Within DFT-PBEsol, HfVSb (space group I4/mmm) (+1% isotropic strain within the (110) plane) is found to have an average volume per atom of 19.0 A^3/atom.

Within rVV10, ordered Hf$_{0.5}$Ti$_{0.5}$Te$_2$ (space group P-1) is found to have an average volume per atom of 29.7 A^3/atom.

Mo3InO9 (space group P6mm) was studied in PET-OMat-S (machine-learned potential), where its average volume per atom equals 14.9 A^3/atom.

Within HISS, CsGeBiI6 (space group P312) is found to have an average volume per atom of 51.2 A^3/atom.

Within DFT-PBEsol, BaMg$_2$Cd$_3$ (space group P4/mmm) is found to have an average volume per atom of 24.8 A^3/atom.

Within MS2, ordered Na$_{0.75}$Li$_{0.25}$BC (space group P-6m2) is found to have an average volume per atom of 9.1 A^3/atom.

Cd$_4$Zn$_2$S$_3$Te$_3$ (space group Cm) (-0.5% isotropic strain within the (001) plane) was studied in DFT-HSE06, where its average volume per atom equals 27.8 A^3/atom.

NbAu$_5$ (space group Cmmm) (+2% isotropic strain within the (001) plane) was studied in MS0, where its average volume per atom equals 17.1 A^3/atom.

CuOCl (space group Pna21) was studied in HSE06+D3(BJ), where its average volume per atom equals 17.4 A^3/atom.

Within DFT-r2SCAN, CoRhAs$_2$ (space group Pmc2$_1$) is found to have an average volume per atom of 14.4 A^3/atom.

La$_5$ZnPb$_3$ (space group P6$_3$/mcm) (+0.8% isotropic strain within the (0001) plane) was studied in r2SCAN+rVV10, where its average volume per atom equals 32.1 A^3/atom.

In experiments on TaNi2 (I4/mmm), the volume is 13.11 Å³/atom (diffraction). TaNi$_2$ (space group Fd-3m) was studied in DFT-HSE06, where its average volume per atom equals 12.6 A^3/atom.

Within DFT-r2SCAN, K2TlScCl6 (space group P4/mmm) is found to have an average volume per atom of 33.2 A^3/atom.

Within MS2, PbGeTeO$_6$ (space group P312) is found to have an average volume per atom of 13.7 A^3/atom.

Within r2SCAN+D3(BJ), C$_5$H$_5$NTe$_3$ (space group P-1) (+2.4% isotropic strain within the (001) plane) is found to have an average volume per atom of 15.3 A^3/atom.

ZrCo3Al2 (space group P4/mmm) was studied in MACE-MPA-0 (machine-learned potential), where its average volume per atom equals 13.1 A^3/atom.

CuZrF$_6$ (space group I4/m) was studied in SevenNet-l3i5 (machine-learned potential) (remark: doubtful: this method may have relaxed the cell to another structure than the given one), where its average volume per atom equals 16.8 A^3/atom.

MnFe$_{14}$Al (space group Cmmm) was studied in DFT-PBEsol, where its average volume per atom equals 10.9 A^3/atom.

BaCdBiH (space group P4/nmm) was studied in DFT-PBEsol, where its average volume per atom equals 25.0 A^3/atom.

Ca$_2$MnO$_3$ (space group Immm) was studied in DFT-r2SCAN, where its average volume per atom equals 12.8 A^3/atom.

Li$_2$YLuS$_4$ (space group I-4m2) was studied in r2SCAN-L, where its average volume per atom equals 19.7 A^3/atom.

ordered Ga$_{0.5}$Al$_{1.5}$NP (space group P3m1) (+0.75% isotropic strain within the (11-20) plane) was studied in DFT-PBEsol, where its average volume per atom equals 15.4 A^3/atom.

Au12Zn3Sn (space group P4/mmm) was studied in DFT-PBEsol, where its average volume per atom equals 16.8 A^3/atom.

IrIn6O12 (space group R-3) was studied in DFT-r2SCAN, where its average volume per atom equals 12.3 A^3/atom.

In the lab, CaAgAs (P-62m) shows a volume of 21.32 Å³/atom (diffraction). Within WC, CaAgAs (space group P-6m2) is found to have an average volume per atom of 22.6 A^3/atom.

Y$_6$C$_2$N (space group C2/m) (+3% isotropic strain within the (010) plane) was studied in DFT-PBEsol, where its average volume per atom equals 22.5 A^3/atom.

Mn3Co4Sn (space group P4/mmm) was studied in SevenNet-l3i5 (machine-learned potential), where its average volume per atom equals 13.0 A^3/atom.

Ge$_2$H$_6$O$_2$Se (space group Cmcm) was studied in HSE06+D3, where its average volume per atom equals 14.3 A^3/atom.

TaZnAl$_2$ (space group P4/mmm) was studied in DFT-PBEsol, where its average volume per atom equals 15.1 A^3/atom.

Within DFT-HSE06, NbGe$_2$ (space group I4/mmm) is found to have an average volume per atom of 16.1 A^3/atom.

In experiments on SiC (P3m1), the volume is 10.35 Å³/atom (diffraction). Within DFT-r2SCAN, 33R-SiC (space group R3m) is found to have an average volume per atom of 10.3 A^3/atom.

Within DFT-PBEsol, Li$_3$NbO$_8$ (space group I-42m) is found to have an average volume per atom of 10.5 A^3/atom.